First-principles data

At the PBEsol level, Ti2RhNi [P4/mmm] (on the lattice of Sc2RhNi) (remark: without LO-TO splitting) shows a highest-frequency Γ mode without LO–TO splitting of 235 cm^-1. At the HSE06 level, NiCuTe [F-43m, no. 216] (10 GPa) (remark: without LO-TO splitting) shows a highest-frequency Γ mode without LO–TO splitting of 253 cm^-1. According to r2SCAN, Ag3TiF7 [Cm, no. 8] (remark: without LO-TO splitting) has a highest-frequency Γ mode without LO–TO splitting of 554 cm^-1. According to PBEsol, YPd2Al [P6_3/mmc, no. 194] (+2.25% shear, axes [11-20] and [1-100]) (remark: without LO-TO splitting) has a highest-frequency Γ mode without LO–TO splitting of 302 cm^-1. According to PBEsol, SrPt2SiAl [I-4m2, no. 119] (remark: without LO-TO splitting) has a highest-frequency Γ mode without LO–TO splitting of 313 cm^-1. According to PBEsol, LaLu3N2Se2F2 [Cm, no. 8] (+1% equibiaxial strain in (010), other strain components zero) (remark: without LO-TO splitting) has a highest-frequency Γ mode without LO–TO splitting of 585 cm^-1. At the r2SCAN level, TaVSi2P2 [P4mm, no. 99] (using the TaVSi2As2 cell parameters) (remark: without LO-TO splitting) shows a highest-frequency Γ mode without LO–TO splitting of 443 cm^-1. According to SevenNet-l3i5 (machine-learned potential), MoSi2 [P4/mmm] (remark: without LO-TO splitting) has a highest-frequency Γ mode without LO–TO splitting of 456 cm^-1. Experiment gives MoSi2 (I4/mmm) a highest zone-centre phonon of 440 cm⁻¹ (Raman scattering). At the HSE06 level, Sr2Ca2Bi2S [I4/mmm, no. 139] (remark: without LO-TO splitting) shows a highest-frequency Γ mode without LO–TO splitting of 390 cm^-1. According to PET-MAD-S 1.6 (machine-learned potential), RaCd2Sb2 [P-3m1, no. 164] (2 GPa) (remark: without LO-TO splitting) has a highest-frequency Γ mode without LO–TO splitting of 156 cm^-1. According to PBEsol, La4Ga3Si5 [Cm, no. 8] (remark: without LO-TO splitting) has a highest-frequency Γ mode without LO–TO splitting of 403 cm^-1. According to LDA, InZnF3 [Pm-3m] (remark: without LO-TO splitting) has a highest-frequency Γ mode without LO–TO splitting of 398 cm^-1.